First-principles data

Compound; Symmetry; System; Theory; Remark; Result; measured
AlRh2Zn; Fm-3m; -; DFT-LDA; -; mean atomic volume 13 Å^3/atom; -
Cu2CdGeS4; I-42m; -; GGA-PBEsol; -; "hole conductivity effective mass (directional harmonic mean) 0.225 m₀; modulus of rigidity (Hill average) 29.19 GPa; Hill-averaged Young's modulus 78.09 GPa; C11 106.0 GPa; C12 71.85 GPa"; -
InN5Sc2Y2; Immm; -; GGA-PBEsol; doubtful; "mean high-frequency relative permittivity 10.50; direction-averaged n(0) 3.241"; -
CdLaSi2; P-3m1; -; HSE; -; "C33 106.5 GPa; C44 27.00 GPa; Poisson's ratio (Hill) 0.298; aggregate compressional wave velocity V_P 4.540 km s⁻¹; transverse elastic wave velocity in the polycrystal 2.437 km s⁻¹; Debye temperature from elastic wave velocities 284.2 K"; -
calcium orthogermanate (Ca2GeO4); Ama2; -; SevenNet-l3i5 (machine-learned potential); -; mean atomic volume 14 Å^3/atom; Ca2GeO4 (Pnma): volume = 14.46 Å³/atom (295 K, diffraction)
HfS8Si2Ti; I-4m2; uniaxial strain ε = -0.75% along [100]; GGA-PBEsol; -; "ΔE vs. the undeformed cell 0.484 meV per atom; σ (uniaxial, tension positive) -1.061 GPa"; -
IrNb2Pt5; I4/mmm; ε = -3% along [100], all other strain components zero; r²SCAN; -; "mean nearest-neighbour (NN) spacing 2.700 Å; minimum first-shell distance around Ir 2.700 Å; distance from iridium to the furthest atom in its first coordination sphere 2.789 Å"; -
SSc2; P-3m1; uniaxial strain ε = +1.2% along [1-100]; r²SCAN; -; calculated E_g 0.0 eV; -
Ge3PdSr; I4mm; -; r²SCAN; -; "phonon resistivity ρ_ph perpendicular to c at T = 300 K 18.10 uOhm cm; phonon-limited electrical resistivity ρ_c at 300 K 33.62 uOhm cm; electron-phonon coupling parameter 0.518; conduction-electron mean free path at 300 K 7.580 nm"; -
Rb3WO3F3; R3; -; MGGAC; -; CBM effective mass 3.15 m₀; -
gallium vanadate (GaVO4); I41/a; -; r²SCAN; without LO-TO splitting; highest optical phonon frequency at Γ 863 1/cm; -
Mg2RaS2Te; Immm; cell parameters taken from RaMg2SeS2; r²SCAN; -; "mean nearest-neighbour (NN) spacing 2.654 Å; Te-site bond length averaged over the 2 nearest neighbours 2.727 Å"; -